Computed values

| Formula | Space group | System | Method | Remark | Result | experiment |
|---|---|---|---|---|---|---|
| Sc2AsO | R-3m | - | r²SCAN | - | density of states N(E) averaged over approximately E_F ± 0.4 eV 0.373 states/eV per atom | - |
| Ga2Ru2La2C | C2/m | - | MACE-MPA-0 (machine-learned potential) | - | frequency of the lowest Γ-point optical mode (negative values denote imaginary frequencies) 72.99 cm^-1 | - |
| Al6Ni3CoRu2 | P3m1 | neutral Al-on-Ni antisite (site 1 of 3), relative to the pure elements, supercell of 36 atoms | MACE-MPA-0 (machine-learned potential) | - | formation enthalpy 1.58 eV | - |
| NbTa2(10-10) surface | P-3m1 | 12.0 Å slab | WC | - | work function 3.98 eV | - |
| Sr3VN3 | Cmcm | neutral N interstitial, 28-atom cell, from the pure elements | r²SCAN | - | formation enthalpy -0.69 eV | - |
| Ga2S3 | I4_1md | - | r2SCAN+D3(BJ) | doubtful: it includes the strain energy of another functional's geometry | formation energy from the elements -0.85 eV per atom | Ga2S3 (Cc): formation enthalpy = -122.8 kcal/mol (298 K) |
| AlZnAsS(11-20) surface | R3m | 9.8 Å slab | N12 | - | electron affinity (EA) 3.58 eV | - |
| Ga3PtY3 | P-1 | neutral vacancy on the Ga sublattice (next to 1 Ga and 1 Pt), relative to the pure elements, supercell of 28 atoms | HSE | doubtful: it includes the strain energy of another functional's geometry | formation enthalpy 2.57 eV | - |
| VP | I41md | - | CHGNet 0.3.0 (machine-learned potential) | - | atomic volume 13.3 Å3/atom | VP (P63/mmc): volume = 13.62 Å³/atom (diffraction) |
| Y6Sb2AsTe3 | P-1 | neutral vacancy on the Y sublattice (next to 3 Sb and 3 Te), 36 atoms per supercell | r²SCAN | - | mean outward relaxation of the nearest neighbours around the defect -0.043 angstrom; maximum displacement of a host atom from its unrelaxed position 0.078 angstrom | - |
| AlZr3N(110) surface | Cmcm | 9.6 Å slab | GGA-PBEsol | - | density of states N(E) averaged over approximately E_F ± 0.2 eV 0.892 states/eV per atom | - |
| TaMoWAl | I4/mmm | - | MACE-MPA-0 (machine-learned potential) | - | polycrystalline shear modulus in the Voigt-Reuss-Hill approximation 67.33 GPa; Young's modulus (Voigt–Reuss–Hill average) 179.6 GPa; highest Γ-point phonon frequency of the simulation cell 328.8 cm^-1; mixing energy relative to Ta2WAl and Mo2WAl in the P4/mmm structure 9.839 meV per atom; ν_VRH 0.334; isotropic aggregate V_P 4.647 km s⁻¹ | - |
| ZnPd2V | P4/mmm | - | HSE | doubtful: it includes the strain energy of another functional's geometry | formation energy from the elements -0.44 eV per atom | - |
| rock-salt ZnO | Fm-3m | - | HSE | - | computed largest energy gap near the Fermi level 2.712 eV; computed gap between the highest occupied and lowest unoccupied levels 2.712 eV | ZnO (P63mc): band gap = 3.34 eV |
| Ta2SrO6 | P4/mmm | Nb on the Ta site, sublattice concentration 1/8 | HSE | doubtful: it includes the strain energy of another functional's geometry | substitution energy 0.64 eV | - |
| Pt5W(10-10) surface | R32 | 6.9 Å slab | GGA-PBEsol | - | surface energy 2.49 J/m2 | - |
| ZrGe3(001) surface | Cmcm | 7.6 Å slab | PBEsol+D3(BJ) | - | work function 4.32 eV | - |
| In2Mg2Sr2Ba | R-3m | - | GGA-PBEsol | - | density of states N(E) averaged over approximately E_F ± 0.2 eV 0.673 states/eV per atom; polycrystalline shear modulus in the Voigt-Reuss-Hill approximation 16.51 GPa; Young's modulus (Voigt–Reuss–Hill average) 40.04 GPa; C11 59.01 GPa; C12 17.02 GPa; C13 14.36 GPa | - |
| SnZr8(110) surface | I4/mmm | 13.6 Å slab | r²SCAN | - | surface energy 1.78 J/m2 | - |
| MnAg2F5 | C2/c | Mg on the Ag site, sublattice concentration 1/8 | r²SCAN | - | total spin moment per cell 1 μ_B; max. atomic spin moment m_s 4.362 μ_B | - |
| GaCr2Ti2S8 | Imm2 | P on the S site (next to 2 Cr, 1 Ga and 1 Ti), sublattice concentration 1/16 | HSE | doubtful: it includes the strain energy of another functional's geometry | substitution energy 1.68 eV | - |
| scheelite-type RuKO4 | - | Rb on the K site, sublattice concentration 1/4 | r²SCAN | - | density of states N(E) averaged over approximately E_F ± 0.4 eV 0.408 states/eV per atom; spin polarisation near the Fermi level 82.65 %; total spin moment per cell 4 μ_B; max. atomic spin moment m_s 0.445 μ_B | - |
| Pd3Co2(10-11) surface | R-3m | 6.9 Å slab | r²SCAN | - | density of states N(E) averaged over approximately E_F ± 0.2 eV 0.977 states/eV per atom; spin polarisation near the Fermi level -59.44 %; max. atomic spin moment m_s 2.164 μ_B | - |
| Sc5CN4(100) surface | I4/m | 10.7 Å slab | HSE | - | computed E_gap 0.00 eV | - |